Task: estimate the DFT-PBE result for the (010) surface of Mg2SnO4 (Pbam) (9.8 Å film) (remark: doubtful: it includes the strain energy of another functional's geometry).
Answer: specific surface energy 1.3 J m⁻²

Q: What does MS2 give for RuTi (R-3m)?
A: The density of states N(E) averaged over approximately EF ± 0.4 eV is 0.245 states/eV per atom.

Task: estimate the DFT-PBEsol result for LuIn3 (Pm-3m) (remark: doubtful).
Answer: average vF 7.275 10⁵ m/s

Q: What does MACE-MPA-0+D3(BJ) (machine-learned potential) give for LiNbO3-type LiTaO3?
A: The cell volume per atom is 11 Å³/atom.
In the lab, it shows a volume of 10.56 Å³/atom (diffraction).

Q: What does DFT-PBE give for L10 PdAu (P4/mmm) (remark: doubtful)?
A: The density of states N(E) averaged over approximately EF ± 0.2 eV is 0.665 states/eV per atom.

Q: What does DFT-PBEsol give for LaSi2TaO8 (I-4m2)?
A: The unit-cell parameter a is 6.866 Å, the c-axis length is 5.977 Å, the ρ is 5.940 g/cm³, the avg. NN distance rNN is 1.743 Å and the shortest nearest-neighbor distance is 1.632 Å.

Q: What does DFT-PBE give for a nitrogen atom occupying an oxygen lattice site (N_O) in CsOs2O6 (I41/amd) (1/24 substitution) (remark: doubtful: it includes the strain energy of another functional's geometry)?
A: The energy of substitution is 1.9 eV.

Q: What does PBE0@PBE give for Bi4S3Se3 (C2/m)?
A: The theoretical minimum vertical band gap is 1.258 eV.

Task: estimate the DFT-r2SCAN result for the (010) surface plane of TiSi (Cmmm) (10.3 Å slab).
Answer: density of states N(E) averaged over approximately EF ± 0.2 eV 0.633 states/eV per atom

Q: What does DFT-r2SCAN give for the (001) surface plane of monoclinic Bi2Pd (11.2 Å slab) (remark: doubtful: it includes the strain energy of another functional's geometry)?
A: The specific surface energy is 0.4 J m⁻².

Task: estimate the DFT (LDA) result for a nanosheet of InGa5Te6 (Cm) (2 monolayers).
Answer: electron affinity (EA) 4.3 eV

Task: estimate the HSE06@PBE result for the (10-11) surface plane of ε-In2S3 (5.5 Å slab).
Answer: electron affinity (EA) 4.5 eV

Task: estimate the DFT-PBEsol result for ordered Sn0.5Ge2.5N4 (Pm).
Answer: incompressibility 144 GPa

Task: estimate the DFT-r2SCAN result for a tellurium atom occupying a chlorine lattice site (Te_Cl) in Sr2CrO4Cl (Pbcm) (1/4 substitution).
Answer: theoretical HOMO-LUMO gap 0.000 eV

Task: estimate the MACE-MPA-0 (machine-learned potential) result for the (11-20) surface of TaNbN2 (P-6m2) (7.4 Å film).
Answer: specific surface energy 2.0 J m⁻²

Task: estimate the DFT-PBEsol result for the (11-20) surface of CSi3 (R3m) (9.9 Å film).
Answer: E_vac − EF 4.8 eV

Task: estimate the DFT-PBEsol result for SrAlSi (P-6m2).
Answer: cell volume per atom 24 Å³/atom

Q: What does DFT-PBEsol give for an aluminum atom occupying a zinc lattice site (Al_Zn) (site 1 of 2) in CuZn2GaSe4 (R3m) (with 25% aluminum and +1% equibiaxial strain parallel to (0001) in the ordered crystal's frame)?
A: The density of states N(E) averaged over approximately EF ± 0.4 eV is 0.302 states/eV per atom.

Q: What does DFT-r2SCAN give for the (11-20) surface plane of In4NAs3 (R3m) (4.1 Å slab)?
A: The electron affinity (EA) is 3.6 eV.

Task: estimate the rev-vdW-DF2 result for CsLi2AuS2 (C2/m) (remark: doubtful: it includes the strain energy of another functional's geometry).
Answer: ΔH_mix relative to CsLi3S2 (P-3m1) and CsAu3S2 (P-3m1) -75.36 meV/atom

Task: estimate the PET-OMat-S (machine-learned potential) result for Ta3Ge2Si4 (C222).
Answer: cell volume per atom 15 Å³/atom

Task: estimate the DFT-PBEsol result for CeCoSn (P4/nmm).
Answer: unit-cell parameter a 4.413 Å and c-axis length 6.643 Å

Q: What does HSE06@PBE give for the (010) surface plane of Ga2Te3 (Cc) (14.2 Å slab)?
A: The theoretical minimum vertical band gap is 0.953 eV.

Task: estimate the PET-OMat-S (machine-learned potential) result for ordered RhGe0.5Si0.5 (Pmn21) (remark: without LO-TO splitting).
Answer: highest phonon wavenumber at q = 0 (without LO–TO splitting) 357 cm⁻¹